Simulation summary

We ran MACE-MPA-0 (machine-learned potential) on Ta3SnC [Cmcm] (remark: without LO-TO splitting) and found that its highest Γ-point phonon frequency is 484 cm⁻¹. When Ti3MoSi4 [Pm] ((001) biaxial strain, ε_∥ = -4.5%, ε_⊥ = 0) is calculated with DFT (r2SCAN), the mean density of states in a window of roughly ±0.2 eV centred on E_F is 0.478 states/eV per atom, the E_strained − E_unstrained is 89.06 meV per atom and the direction-averaged in-plane stress σ_ip (positive for tension) is -23.61 GPa. We ran optB88-vdW on Fe6AlGe [P-6m2] (collinear AFM, moments changing sign from one (0001) plane to the next) (remark: doubtful: it includes the strain energy of another functional's geometry) and found that its E − E_FM (reference started ferromagnetic) is 141.5 meV per Fe atom. When LaNi7O12 [Im-3] is calculated with PBEsol+DMFT, the maximum long-time d-shell magnetic moment in the paramagnetic phase is 1.116 Bohr magnetons and the maximum instantaneous local moment of a d shell is 1.434 Bohr magnetons. When HgSnSe [R3m] is calculated with SevenNet-0 (machine-learned potential) (remark: without LO-TO splitting), the highest Γ-point phonon frequency is 206 cm⁻¹. We ran OFR2 on Ir3CuAl3 [R3m] and found that its mean density of states in a window of roughly ±0.2 eV centred on E_F is 0.629 states/eV per atom. We ran DFT-PBEsol on B1 InN and found that its mean density of states in a window of roughly ±0.2 eV centred on E_F is 0.021 states/eV per atom and its E − E(R3m) is 156.9 meV per atom. When Ba2SiTeSe3 [P21/m] is calculated with SevenNet-l3i5+D3(BJ) (machine-learned potential), the volume per atom is 31.2 A^3/atom. When Hf3TeS5 [P31m] is calculated with PET-OMAD-S+D3(BJ) (machine-learned potential), the elastic stiffness coefficient c44 is 19.53 GPa and the isotropic Poisson ratio (VRH) is 0.204. When SrTa7O9 [P4/mmm] is calculated with hybrid DFT (HSE06) (remark: without LO-TO splitting), the highest Γ-point phonon frequency is 646 cm⁻¹. When Ca4Ti3O10 [I4/mmm] is calculated with N12, the calculated band gap E_g is 1.79 eV. When MgAl2Se4 [Ima2] (Ima2 configuration) is calculated with DFT (LDA), the calculated band gap E_g is 1.42 eV. When rock-salt VN is calculated with DFT-PBEsol, the mean density of states in a window of roughly ±0.2 eV centred on E_F is 0.825 states/eV per atom and the Fermi velocity averaged over the Fermi surface is 4.461 10⁵ m/s. When Ir7Sn [Fm-3m] is calculated with LAK (remark: doubtful: it includes the strain energy of another functional's geometry), the E_f is 0.02 eV/atom. When Sc4Ag4Te7Se [R3m] is calculated with evGW0@PBEsol, the calculated direct band gap is 1.280 eV. We ran DFT-PBEsol on ScCuAl4Ge2 [R-3m] and found that its mean density of states in a window of roughly ±0.2 eV centred on E_F is 0.199 states/eV per atom. We ran r2SCAN+rVV10 on GeH2F2 [C2/m] (remark: doubtful) and found that its volumetric mass density is 2.766 g/cm^3, its unit-cell edge length c is 6.332 Å, its interaxial angle β in the conventional cell is 105.5 deg and its average distance from the F site to its 4 nearest neighbors is 2.334 Å. We ran DFT (r2SCAN) on cubic TiS2 [Fd-3m] (+1% biaxial strain in the (110) plane) and found that its E_strained − E_unstrained is 1.071 meV per atom and its direction-averaged in-plane stress σ_ip (positive for tension) is 1.142 GPa. We ran HSE06+D3 on C2H4O2SSe [Pc] (uniaxial strain ε = -3% along [010]) and found that its CBM effective mass is 1.12 m0. When epsilon-FeSi [P213] (at 12 GPa) is calculated with DFT (LDA) (remark: without LO-TO splitting), the highest Γ-point phonon frequency is 521 cm⁻¹. Measurements on FeSi (cubic, P213) at ambient pressure find a highest zone-centre phonon of 466 cm⁻¹ (single crystal, 20 K, infrared reflectivity with Kramers-Kronig analysis). When AuBi [P63/mmc] is calculated with DFT (r2SCAN), the E_f is -0.01 eV/atom. When Ta2VO6 [P42/mnm] is calculated with DFT (r2SCAN) (remark: not the ground state), the E_f is -2.97 eV/atom. We ran WC on AgFeO2 [P63/mmc] (spins up-down-up-down) and found that its maximum local spin moment is 1.020 Bohr magnetons and its total energy with respect to the ferromagnetically initialised state is 9.662 meV per Fe atom. When Au8In2SnPbSb4 [Cmmm] (+4.5% shear strain between [100] and [010]) is calculated with DFT (r2SCAN), the mean density of states in a window of roughly ±0.4 eV centred on E_F is 0.411 states/eV per atom, the E_strained − E_unstrained is 0.278 meV per atom and the shear stress τ is 0.091 GPa. We ran PET-OMAD-S (machine-learned potential) on Cu2CdSnTe4 [P1] and found that its E_f is -0.11 eV/atom. We ran DFT (LDA) on wurtzite LiBr (at 4.5 GPa) (remark: without LO-TO splitting) and found that its highest Γ-point phonon frequency is 422 cm⁻¹. Measurements on LiBr (Fm-3m) find a highest zone-centre phonon of 170 cm⁻¹ (film, far-infrared transmission). When Y2Cu2Ga [Cmmm] is calculated with DFT-PBEsol, the E_f is -0.42 eV/atom. We ran r2SCAN+SOC on UNi2Ge2 [I4/mmm] and found that its calculated band gap E_g is 0.00 eV. Measurements on it find a band gap of 0 eV (ThCr2Si2 type, a metal, no gap). We ran MACE-MPA-0 (machine-learned potential) on Lu3NbO7 [Cmcm] and found that its volume per atom is 12.7 A^3/atom. When YSeCl [Pmmn] is calculated with DFT (LDA) (remark: doubtful), the CBM effective mass is 0.67 m0. When BaCu2P2 [I4/mmm] (under biaxial strain of +1.2% in the (100) plane) is calculated with DFT (r2SCAN), the unit-cell edge length c is 12.17 Å, the volumetric mass density is 5.537 g/cm^3, the average distance from each atom to its closest neighbor is 2.546 Å, the shortest Ba–neighbor distance in the first coordination shell is 3.370 Å, the longest Ba bond length in the first coordination shell is 3.664 Å and the strain along the (100) plane normal is -0.632 %. When CoPtNi2Si4 [I4mm] (under biaxial strain of -1.2% in the (001) plane) is calculated with HISS, the calculated band gap E_g is 0.00 eV.